CsAgI2 (P4/nmm) by r²SCAN+D3(BJ)+SOC -> ΔEf -1.2 eV per atom
orthorhombic beta-AlLiO2 by DFT (LDA) (remark: doubtful: it includes the strain energy of another functional's geometry) -> ΔEf -3.1 eV per atom [experiment: AlLiO2 (phase not stated): formation enthalpy -1190 kJ/mol (298 K)]
ordered Ga0.5Al0.5As0.75Sb0.25 (C2) by hybrid DFT (HSE06) -> ΔEf -0.5 eV per atom
ordered LiGaSe0.5Te1.5 (C2) by vdW-DF-cx -> ΔEf -0.7 eV per atom
Cl5Rb2STa (I4mm) by DFT (r2SCAN) -> ΔEf -1.9 eV per atom
Y4AgAu3Te2 (Imm2) by DFT (r2SCAN) -> ΔEf -1.0 eV per atom
SrScCuTe3 (Cmcm) by r²SCAN-L (remark: doubtful: it includes the strain energy of another functional's geometry) -> ΔEf -1.2 eV per atom
Re3Si4 (I4/mmm) by r²SCAN-L -> ΔEf -0.1 eV per atom
MgCd3HgS5 (R3m) by DFT-PBEsol -> ΔEf -0.7 eV per atom
STeW (P-6m2) by RPA@PBEsol (remark: doubtful: it includes the strain energy of another functional's geometry) -> ΔEf -0.5 eV per atom
Ag2In4Y (P4/mmm) by PET-MAD-S 1.6 (machine-learned potential) -> ΔEf -0.3 eV per atom
AlRh3Sr2 (R-3m) by LAK (remark: doubtful: it includes the strain energy of another functional's geometry) -> ΔEf -0.5 eV per atom
C3Si2Sn (Imm2) by GAM -> ΔEf 0.3 eV per atom
BaRh2Sb2 (I4/mmm) by DFT-PBEsol -> ΔEf -0.7 eV per atom
ordered Zn2Sn0.5Si0.5O4 (I-4) by r²SCAN+D3(BJ)-ATM -> ΔEf -1.9 eV per atom
Cd4STe3 (Cm) by hybrid DFT (HSE06) -> ΔEf -0.6 eV per atom
Al3AuIn2Sc3 (P-62m) by TM -> ΔEf -0.5 eV per atom
AgLiP2 (C2/m) by DFT (LDA) (remark: doubtful: it includes the strain energy of another functional's geometry) -> ΔEf -0.2 eV per atom
ordered BaSrTiSe2.5S1.5 (P1) by DFT (r2SCAN) -> ΔEf -2.0 eV per atom
Cs2HfLi2Se4 (C222) by r²SCAN+rVV10+SOC (remark: doubtful: it includes the strain energy of another functional's geometry) -> ΔEf -1.5 eV per atom
AsBa4BiHg2Sb2 (Pm) by hybrid DFT (HSE06) -> ΔEf -0.9 eV per atom
BiSbS2O2 (Cmcm) by MACE-MPA-0 (machine-learned potential) -> ΔEf -0.9 eV per atom
B2 AlRh (Pm-3m) by OFR2 -> ΔEf -1.1 eV per atom [experiment: formation enthalpy -212.7 kJ/mol, or -1.102 eV/atom (powder, direct synthesis calorimetry)]
ordered Mg0.5Cd0.25Hg0.25Se (Pm) by hybrid DFT (HSE06) -> ΔEf -0.9 eV per atom